r2SCAN+rVV10 predicts that Zr$_{3}$TiO$_{8}$ (zirconium titanium oxide) [P1, No. 1] has a B$_{0}$ of 202 GPa.
DFT (r2SCAN) predicts that Cu14ZnIn [P4/mmm] has a B$_{0}$ of 150 GPa.
r2SCAN+U+rVV10 predicts that serpentine Ni$_{3}$Ge$_{2}$O$_{5}$(OH)$_{4}$ [P31m, No. 157] has a B$_{0}$ of 69 GPa.
DFT (r2SCAN) predicts that Y$_{4}$HfN$_{5}$ (yttrium hafnium nitride) [C2/m, No. 12] has a B$_{0}$ of 187 GPa.
r2SCAN+rVV10 gives K$_{2}$Pt(CN)$_{6}$ (potassium hexacyanoplatinate(IV)) [P$\bar{3}$1m, No. 162] a B$_{0}$ of 16 GPa.
DFT-PBEsol predicts that LuSiB [P$\bar{6}$m2, No. 187] has a B$_{0}$ of 144 GPa.
DFT (r2SCAN) predicts that Hg$_{2}$BeTe$_{3}$ (mercury beryllium telluride) [Cc, No. 9] has a B$_{0}$ of 45 GPa.
DFT (r2SCAN) predicts that intermetallic TmRuSn$_{2}$ [Cmcm, No. 63] has a B$_{0}$ of 112 GPa.
DFT (r2SCAN) predicts that AlB2-type niobium diboride has a B$_{0}$ of 296 GPa.
DFT (r2SCAN) predicts that intermetallic Sr$_{2}$Cd$_{3}$ [Cmcm, No. 63] has a B$_{0}$ of 28 GPa.
DFT-PBEsol predicts that Sc5Ge3 [P63/mcm] has a B$_{0}$ of 91 GPa.
DFT (r2SCAN) predicts that Dy$_{4}$As$_{3}$S [I4/mmm, No. 139] has a B$_{0}$ of 89 GPa.
r2SCAN+rVV10 gives LiCs2SbCl6 [Fm-3m] a B$_{0}$ of 26 GPa.
DFT (r2SCAN) gives Sr$_{2}$Ca$_{4}$N$_{3}$Cl$_{3}$ [P$\bar{3}$m1, No. 164] a B$_{0}$ of 60 GPa.
DFT (r2SCAN) predicts that BaPt$_{5}$Ge$_{12}$ (barium platinum germanide) [C2/m, No. 12] has a B$_{0}$ of 113 GPa.
In the lab, MoS2 (P63/mmc) shows a bulk modulus of 53.4 GPa (powder, energy-dispersive synchrotron XRD in a diamond anvil cell). DFT (r2SCAN) predicts that MoS$_{2}$ (molybdenum(IV) sulfide) [P6$_{3}$/mmc, No. 194] has a B$_{0}$ of 42 GPa.
DFT (r2SCAN) gives intermetallic CaLaIr$_{4}$Ga$_{4}$ [P4/mmm, No. 123] a B$_{0}$ of 123 GPa.
DFT (r2SCAN) predicts that Ba4ZrN4 [P-1] has a B$_{0}$ of 57 GPa.
DFT (r2SCAN) predicts that intermetallic Y$_{3}$Ni$_{6}$Al$_{2}$ [Im$\bar{3}$m, No. 229] has a B$_{0}$ of 110 GPa.
DFT (r2SCAN) gives KBaPO4 [Pnma] a B$_{0}$ of 61 GPa.
DFT (r2SCAN) gives Rb$_{2}$ZnSnSe$_{4}$ (rubidium zinc tin selenide) [I$\bar{4}$2m, No. 121] a B$_{0}$ of 23 GPa.
DFT (r2SCAN) predicts that intermetallic Hf$_{3}$Ru$_{4}$In [Im$\bar{3}$m, No. 229] has a B$_{0}$ of 207 GPa.
DFT (r2SCAN) predicts that intermetallic Sr$_{8}$Ga$_{7}$ [P2$_{1}$3, No. 198] has a B$_{0}$ of 31 GPa.
r2SCAN+rVV10 predicts that HfTe4 [P4/mcc] has a B$_{0}$ of 32 GPa.